We ran ωB97X on rhombohedral MnPb3O8 [R-3m, rhombohedral] and found that its largest single-site spin moment (m_max) is 3.097 μ_B.

When trigonal BaOsFeO6 [P312, trigonal] is calculated with r2SCAN meta-GGA, the largest single-site spin moment (m_max) is 1.499 μ_B.

When orthorhombic CaCu3O4 [Cmmm, orthorhombic] (under uniaxial strain of -0.5% in the [010] direction) is calculated with r²SCAN+D3(BJ), the largest single-site spin moment (m_max) is 0.572 μ_B.

When rhombohedral C6H18Cr2N12 [R-3, rhombohedral] (under uniaxial strain of +1.6% in the [1-100] direction) is calculated with r2SCAN meta-GGA, the largest single-site spin moment (m_max) is 2.699 μ_B.

When monoclinic Ca2CrVO6 [C2/m, monoclinic] is calculated with r2SCAN meta-GGA, the largest single-site spin moment (m_max) is 2.636 μ_B.

When trigonal PbMn2F6 [P-31m, trigonal] (collinear AFM, moments changing sign from one (11-20) plane to the next) is calculated with optB88-vdW, the largest single-site spin moment (m_max) is 4.572 μ_B and the energy referenced to the solution from a ferromagnetic initial guess is -5.59 meV per Mn atom.

We ran DFT-LDA on tetragonal CsRbReO4 [I-4, tetragonal] and found that its largest single-site spin moment (m_max) is 0.529 μ_B.

We ran r2SCAN meta-GGA on trigonal SrMnSeO6 [P312, trigonal] (at the lattice parameters of SrMnSO6) and found that its largest single-site spin moment (m_max) is 2.530 μ_B and its atomic orbital magnetic moment (most magnetic element) is -0.015 μ_B.

When triclinic CuMnO2 [P-1, triclinic] is calculated with vdW-DF-cx, the largest single-site spin moment (m_max) is 3.478 μ_B. When it is measured, the ordered moment is 3.05 μB (triclinic, magnetically ordered, powder, for Mn, earlier neutron diffraction).

When tetragonal Ba4CuO5 [I4/m, tetragonal] is calculated with DFT (PBEsol), the largest single-site spin moment (m_max) is 0.534 μ_B.

When cubic manganese(II) hexafluorotitanate (MnTiF6) [Fm-3m, cubic] is calculated with HSE06 hybrid DFT, the largest single-site spin moment (m_max) is 4.236 μ_B.

When orthorhombic Co2Pt2NiAl5 [Amm2, orthorhombic] (uniaxial ε_[010] = +2.4%, ε_⊥ = 0) is calculated with DFT (PBEsol) (remark: doubtful), the largest single-site spin moment (m_max) is 0.357 μ_B.

When hexagonal CdCeCu2 [P6_3/mmc, hexagonal] is calculated with MS1, the largest single-site spin moment (m_max) is 0.767 μ_B.

When triclinic CuS2C2O6F6 [P-1, triclinic] (uniaxial ε_[010] = -1.5%, ε_⊥ = 0) is calculated with HSE06+D3(BJ), the largest single-site spin moment (m_max) is 0.814 μ_B.

When tetragonal Cs2MnF2Br4 [I4/mmm, tetragonal] is calculated with WC, the largest single-site spin moment (m_max) is 2.817 μ_B, the MAE (positive for easy axis) is 0.083 meV/atom, the magnetocrystalline anisotropy constant K (K > 0 for an easy axis) is 0.436 MJ/m³ and the atomic orbital magnetic moment (most magnetic element) is 0.065 μ_B.

When rhombohedral CdCo3O4 [R-3m, rhombohedral] is calculated with HISS, the largest single-site spin moment (m_max) is 2.651 μ_B.

We ran HISS on a two-dimensional crystal of neptunium(III) iodide (NpI3) and found that its largest single-site spin moment (m_max) is 3.846 μ_B.

When monoclinic Li4CrFe3O8 [P2/m, monoclinic] ((001) in-plane biaxial strain of -2.4%) is calculated with r2SCAN meta-GGA, the largest single-site spin moment (m_max) is 4.092 μ_B, the energy relative to the unstrained structure is 13.83 meV/atom and the half-trace of the in-plane stress tensor (compression negative) is -10.24 GPa.

When LiMnAs [P4/nmm] is calculated with HSE06 hybrid DFT (remark: not the ground state; doubtful: the result may owe much to the strain of another method's geometry), the largest single-site spin moment (m_max) is 3.840 μ_B. As measured, LiMnAs (tetragonal, antiferromagnetic, P4/nmm) has an ordered moment of 3.72 μB (for Mn, 1.6 K, neutron powder diffraction).

When trigonal Cs2NaMnH6 [P-3m1, trigonal] (spin spiral with a rotation angle of 120°) is calculated with DFT (PBEsol), the largest single-site spin moment (m_max) is 2.075 μ_B and the energy relative to the solution from a ferromagnetic initial guess is -0.778 meV per Mn atom.

We ran HSE06 hybrid DFT on rhombohedral CaSc2FeSe6 [R-3, rhombohedral] and found that its largest single-site spin moment (m_max) is 3.839 μ_B.

We ran HSE06 hybrid DFT on monoclinic LiCe2RuO6 [C2/m, monoclinic] and found that its largest single-site spin moment (m_max) is 0.919 μ_B.

When orthorhombic CsUAgS3 [Cmcm, orthorhombic] is calculated with r2SCAN meta-GGA, the largest single-site spin moment (m_max) is 2.064 μ_B.

When triclinic ZnCdMnNbO6 [P1, triclinic] (collinear AFM, moments changing sign from one (100) plane to the next) is calculated with DFT (PBEsol), the largest single-site spin moment (m_max) is 3.202 μ_B and the energy referenced to the solution from a ferromagnetic initial guess is -8.42 meV per Mn atom.